First-principles data

With r²SCAN, we obtain for Al2ZnCa (Cmcm) a calculated density of 3.37 g/cm3, an E_hull (compound itself excluded from the hull) of 80 meV per atom, a cohesive energy E_c of 2.95 eV atom⁻¹ and a D(E_F) of 0.34 per eV per atom. Calculations on ZnCu2Hf (Fm-3m) with r²SCAN yield a r2SCAN square-wire resistivity ρ (w = 8 nm, T = 300 K) of 28.4 uOhm cm. Calculations on CuBaGe (P6_3/mmc) with r2SCAN+rVV10 yield a width of the transparency window above the lowest plasmon of 0.00 eV, a hyperbolic window width ΔE of 0.15 eV, a metric chroma (C*) of 33, a color coordinate L* of 81, a red–green coordinate a* of -8 and a CIE 1976 colour parameter b* of 32. Calculations on orthorhombic OsB2 (Pmmn) with linear response in PBEsol yield an electron-phonon coupling strength of 0.46. As measured, OsB2 (Pmmn) has an electron–phonon coupling constant of 0.41 (orthorhombic, ceramic, by McMillan's formula, heat capacity and Tc). Calculations on γ-GeSe with r2SCAN+D4 yield an average electron effective mass of 0.32 m₀. With r²SCAN, we obtain for NaSbF6 (P312) a d_h of 0.0 pC/N, a maximum shear piezoelectric coefficient of 15.8 pC/N and a maximum thickness-shear electromechanical coupling coefficient k² of 4.3 %. Calculations on TaSnCsS5 (P1) with r2SCAN+rVV10 yield a calculated energy gap of 1.8 eV. Calculations on In7Pd3 (Im-3m) with r²SCAN yield a solar-weighted absorptance of a planar surface of 32 %, a negative of the ratio of the real to the imaginary part of the permittivity at 633 nm of 0.39, a reflectance at 633 nm of 68 %, a visible light transmittance of a film 10 nm thick of 15 %, a reflectance difference between polarizations at 633 nm of 0 points and an intermediate-to-maximum principal plasma frequency ratio of 1. Calculations on Zn2Ir5GeB2 (Pmmm) with r²SCAN yield a calculated density of 15.62 g/cm3, an E_hull (compound itself excluded from the hull) of 115 meV per atom, a cohesive energy E_c of 5.68 eV atom⁻¹ and a D(E_F) of 0.41 per eV per atom. Calculations on Na4KH4F (I4/m) (start: r²SCAN) with GW (G₀W₀@r2SCAN) yield a calculated energy gap of 7.0 eV. Calculations on Ga3AsS2 (P3m1) with r²SCAN (remark: or more) yield an effective hole mass m_h* along the direction of largest mass of 50 m₀. Calculations on NbBiO4 (C2/c) with r²SCAN yield an effective hole mass m_h* along the direction of largest mass of 5.04 m₀, a vertical energy spacing from the valence band edge to the next band below of 0.69 eV, a smallest splitting between the lowest and next conduction bands near the conduction band minimum of 0.39 eV, a closest approach in energy of the top valence band to the next lower band around the VBM of 0.24 eV, an energy of the lowest opposite-spin conduction state above the conduction band minimum of 0.00 eV and an energy separation between the VBM and the opposite-spin valence band edge of 0.00 eV. With r2SCAN+rVV10, we obtain for K2B2P2O7 (P-3m1) a calculated density of 2.91 g/cm3 and a cohesive energy E_c of 5.44 eV atom⁻¹. Calculations on YB2C2 (P4/mbm) with PBEsol, quasi-harmonic to first order yield a PBEsol thermal expansion coefficient of lattice parameter c at T = 300 K of 15.4 ppm/°C. With r2SCAN+rVV10, we obtain for NbSbO4 (Pna21) a calculated density of 5.77 g/cm3, an E_hull (compound itself excluded from the hull) of -36 meV per atom and a cohesive energy E_c of 5.84 eV atom⁻¹. As measured, it has a density of 5.68 g/cm³ (stibiocolumbite). Calculations on GaAsO4 (C222_1) with HSE06 yield a calculated minimum direct band gap of 5.50 eV, a calculated density of 3.64 g/cm3 and an E_hull (compound itself excluded from the hull) of -84 meV per atom. Experimentally, GaAsO4 (hexagonal, P3121) has a density of 4.2 g/cm³.